First-principles data

PbSiGe₂ (P3m1), uniaxial [11-20] strain of -2.25% | SevenNet-l3i5 (machine-learned potential) | energy difference ΔE with respect to the unstrained lattice 2.279 meV per atom | uniaxial stress σ (positive in tension) -1.157 GPa
TaN (I4₁md), -1.5% biaxial strain parallel to (110) | r2SCAN meta-GGA | strain component in the direction normal to (110) 0.783 %
SiO₂ (Cc), uniaxial [010] strain of -2.4% | rev-vdW-DF2 (remark: doubtful) | orientationally averaged effective hole mass (harmonic average) 2.669 m_e
Fe₃Co₂Ni (P-3m1) | SevenNet-0 (machine-learned potential) | elastic stiffness c11 163.6 GPa | elastic stiffness c12 79.67 GPa | elastic stiffness c13 50.52 GPa | elastic stiffness c33 207.0 GPa | elastic stiffness c44 18.54 GPa
Cr₃MnTe₄ (P2/m) | DFT (PBEsol) | computed bandgap energy 0.00 eV
Ru₂Pt (R32) | vdW-DF | electronic DOS in a window of about ±0.2 eV centered on the Fermi energy 1.251 states/eV per atom
NbW (Cmmm) | DFT (PBE) (remark: without LO-TO splitting) | maximum zone-center phonon frequency (no LO-TO splitting) 226 cm-1
Cd₃SSe₂ (I-4m2) | r2SCAN meta-GGA | volume 27.5 A^3/atom
rock-salt MnTe (Fm-3m), on the lattice of CrTe | PET-OMat-S (machine-learned potential) | polycrystalline P-wave velocity 3.730 km s⁻¹ | transverse elastic wave velocity in the polycrystal 1.864 km s⁻¹ | Debye characteristic temperature from elastic data 217.3 K; vs observed: unstrained MnTe (P63/mmc): Debye temperature 166 K (calorimetric, from heat capacity at 80 to 100 K); unstrained MnTe (hexagonal, P63/mmc): longitudinal speed of sound 3.42 km/s (82 K, in 40 kOe magnetic field), transverse speed of sound 1.83 km/s (81 K, in 40 kOe magnetic field)
Ge3Si2C (P3m1), +2% biaxial strain in the (11-20) plane | GFN1-xTB (tight binding) | electronic DOS in a window of about ±0.2 eV centered on the Fermi energy 0.147 states/eV per atom | energy difference ΔE with respect to the unstrained lattice 3.700 meV per atom | average of the two in-plane principal stresses (tension taken as positive) 1.455 GPa
MoReS₄ (P-6m2) | DFT (PBEsol) (remark: doubtful: it includes the strain energy of another functional's geometry) | formation energy -0.66 eV/atom
CdZrNi₂In (Cmmm), uniaxial [001] strain of +1% | RPBE | electronic DOS in a window of about ±0.2 eV centered on the Fermi energy 0.614 states/eV per atom
InAlNSb (P3m1) | DFT (PBEsol) (remark: without LO-TO splitting) | maximum zone-center phonon frequency (no LO-TO splitting) 664 cm-1
RbF (F-43m) | DFT (PBE) | crystal density 2.792 g/cm^3 | mean nearest-neighbour distance 2.722 Å | lattice parameter a 6.287 Å | shortest Rb nearest-neighbor distance 2.722 Å; vs observed: RbF (NaCl structure, Fm-3m): density 3.8665 g/cm³
Cu₂InAlO₄ (P-3m1), -0.8% biaxial strain parallel to (0001) | RPBE | CBM effective mass 0.51 m_e
VMo₂NiSi₂ (Pmma) | DFT (PBE) | volume 13.5 A^3/atom
chalcopyrite AgGaS₂, P = 4 GPa | DFT (PBEsol) | lattice parameter a 5.577 Å | lattice constant c 10.26 Å | crystal density 5.030 g/cm^3 | mean nearest-neighbour distance 2.307 Å | smallest first-neighbour distance of silver 2.456 Å | maximum distance from Ag to its first-shell neighbors 2.456 Å; vs observed: AgGaS2 (chalcopyrite, I-42d) at ambient pressure: a = 5.763, c = 10.313 Å (single crystal, 298 K, single-crystal x-ray diffraction), density 4.72 g/cm³ (X-ray)
V₂InC (P6₃/mmc), uniaxial [1-100] strain of -1.5% | DFT (PBEsol) | lattice parameter a 2.955 Å | lattice constant c 13.50 Å | crystal density 7.375 g/cm^3 | mean nearest-neighbour distance 2.223 Å | smallest first-neighbour distance of vanadium 2.004 Å | maximum distance from V to its first-shell neighbors 2.018 Å
Ni3Cu3Sn2 (R3m) | r2SCAN meta-GGA | formation energy -0.02 eV/atom
CuZnSe2 (Pmc21) | SevenNet-l3i5 (machine-learned potential) | bulk modulus K 64 GPa
Nd2SbO2 (I4/mmm), +2% biaxial strain in the (110) plane, other dimensions held | DFT (PBE) | spin polarisation near the Fermi level 91.27 % | largest local spin magnetic moment μ_spin 2.920 Bohr magnetons | average of the two in-plane principal stresses (tension taken as positive) 2.153 GPa
Sn₃SiC₄ (P-43m) | MS2 (remark: doubtful: the k-points may have missed a band edge, or a crossing of bands) | CBM effective mass 0.60 m_e
Co₃Ni₃Cd₂C₂ (P4mm), +0.5% biaxial strain parallel to (110) | DFT-LDA (remark: doubtful) | volume 10.7 A^3/atom
GeSi₂O₆ (C222) | rigid-ion Morse (force field) | volume 14.9 A^3/atom